- ordered Ga<sub>0.625</sub>Al<sub>0.375</sub>As in P3m1, #156: r2SCAN (remark: without LO-TO splitting) ω<sub>max</sub>(Γ) 387 cm^-1
- ordered Cd<sub>0.25</sub>Zn<sub>0.75</sub>Te in Pmm2, #25: r2SCAN (remark: without LO-TO splitting) ω<sub>max</sub>(Γ) 184 cm^-1
- AlVO<sub>4</sub> in Cmcm, #63, in the unit cell of ScVO<sub>4</sub>: r2SCAN (remark: without LO-TO splitting) ω<sub>max</sub>(Γ) 941 cm^-1
- ScNbO<sub>4</sub> in Cmc2<sub>1</sub>, #36, (001) biaxial strain, ε = +1.6%: r2SCAN (remark: without LO-TO splitting) ω<sub>max</sub>(Γ) 946 cm^-1
- CaAl<sub>2</sub>O<sub>4</sub> in P2<sub>1</sub>/m, #11, -2.4% uniaxial deformation along [100]: r2SCAN (remark: without LO-TO splitting) ω<sub>max</sub>(Γ) 747 cm^-1
- BeZnHg4Se4Te2 in No. 8, at 4 GPa: r2SCAN (remark: without LO-TO splitting) ω<sub>max</sub>(Γ) 469 cm^-1
- Ba<sub>3</sub>Bi<sub>4</sub>O<sub>9</sub> in R32, #155: r2SCAN (remark: without LO-TO splitting) ω<sub>max</sub>(Γ) 625 cm^-1
- CaBeF<sub>4</sub> in I4<sub>1</sub>/a, #88: r2SCAN (remark: without LO-TO splitting) ω<sub>max</sub>(Γ) 790 cm^-1
- Ba<sub>2</sub>Cd<sub>2</sub>O<sub>2</sub>SeTe in P3m1, #156: r2SCAN (remark: without LO-TO splitting) ω<sub>max</sub>(Γ) 504 cm^-1
- ScAgPb in F-43m, #216: PBEsol (remark: without LO-TO splitting) ω<sub>max</sub>(Γ) 188 cm^-1
- I3F in Cmc21: PET-MAD-S 1.6+D3(BJ) (machine-learned potential) (remark: without LO-TO splitting) ω<sub>max</sub>(Γ) 405 cm^-1
- KLi4CuO2Se in P4/mmm: MACE-MPA-0 (machine-learned potential) (remark: without LO-TO splitting) ω<sub>max</sub>(Γ) 669 cm^-1
- Y<sub>2</sub>O<sub>3</sub> in P6<sub>3</sub>/mmc, #194: PBEsol (remark: without LO-TO splitting) ω<sub>max</sub>(Γ) 592 cm^-1; vs experiment: Y2O3 (Ia-3): highest zone-centre phonon 592 cm⁻¹ (powder, Raman)
- ZrTiPd in P4/nmm, #129, (001) biaxial strain, ε = +0.8%: EAM (force field) (remark: doubtful: it relaxed to a cell whose proportions differ from the given one's by over 8%; without LO-TO splitting) ω<sub>max</sub>(Γ) 236 cm^-1
- BaAl<sub>2</sub>Cd<sub>2</sub> in I4/mmm, #139: rev-vdW-DF2 (remark: without LO-TO splitting) ω<sub>max</sub>(Γ) 194 cm^-1
- CdPbSSe in P-6m2: PBEsol (remark: without LO-TO splitting) ω<sub>max</sub>(Γ) 230 cm^-1
- ordered Sc<sub>0.6</sub>In<sub>0.4</sub>N in C2/m, #12: PET-MAD-S 1.6 (machine-learned potential) (remark: without LO-TO splitting) ω<sub>max</sub>(Γ) 615 cm^-1
- Sn2GeSi5 in R3m: PET-OMat-S (machine-learned potential) (remark: without LO-TO splitting) ω<sub>max</sub>(Γ) 454 cm^-1
- ordered Cd<sub>0.5</sub>Mg<sub>0.5</sub>S<sub>0.75</sub>Te<sub>0.25</sub> in R3m, #160: PBEsol (remark: without LO-TO splitting) ω<sub>max</sub>(Γ) 358 cm^-1
- Sr<sub>3</sub>SbBr<sub>3</sub> in Pm-3m, #221: PET-MAD-S 1.6 (machine-learned potential) (remark: without LO-TO splitting) ω<sub>max</sub>(Γ) 165 cm^-1
- YScAg<sub>2</sub> in Fm-3m, #225: PET-OMat-S (machine-learned potential) (remark: without LO-TO splitting) ω<sub>max</sub>(Γ) 170 cm^-1
- ScPd<sub>2</sub>In<sub>2</sub> in P-3m1, #164: PET-OMAD-S (machine-learned potential) (remark: without LO-TO splitting) ω<sub>max</sub>(Γ) 223 cm^-1
- NbSe in P-6m2, #187, in the unit cell of NbS: MACE-MPA-0 (machine-learned potential) (remark: without LO-TO splitting) ω<sub>max</sub>(Γ) 349 cm^-1
- TiCu<sub>2</sub>Ga in P6<sub>3</sub>/mmc, #194: PBEsol (remark: without LO-TO splitting) ω<sub>max</sub>(Γ) 265 cm^-1
- SrP in Immm, #71, in the unit cell of SrAs: vdW-DF3-opt2 (remark: without LO-TO splitting) ω<sub>max</sub>(Γ) 377 cm^-1
- Mg<sub>2</sub>CaBN<sub>3</sub> in P6<sub>3</sub>/mmc, #194: SevenNet-0 (machine-learned potential) (remark: without LO-TO splitting) ω<sub>max</sub>(Γ) 1778 cm^-1
- SrCaAsI in R3m: r2SCAN (remark: without LO-TO splitting) ω<sub>max</sub>(Γ) 203 cm^-1
- K2CdTe2 in Ibam: PET-MAD-S 1.6 (machine-learned potential) (remark: without LO-TO splitting) ω<sub>max</sub>(Γ) 161 cm^-1
- Cs<sub>2</sub>SnP<sub>2</sub> in Ibam, #72: HSE06 (remark: without LO-TO splitting) ω<sub>max</sub>(Γ) 333 cm^-1
- Sr2RuHgO6 in C2/m: MACE-MPA-0 (machine-learned potential) (remark: without LO-TO splitting) ω<sub>max</sub>(Γ) 623 cm^-1
- LaPtN in P4<sub>2</sub>/mmc, #131: MACE-MPA-0 (machine-learned potential) (remark: without LO-TO splitting) ω<sub>max</sub>(Γ) 675 cm^-1
- RbCdAlBr<sub>6</sub> in P312, #149: PET-OMAD-S (machine-learned potential) (remark: without LO-TO splitting) ω<sub>max</sub>(Γ) 300 cm^-1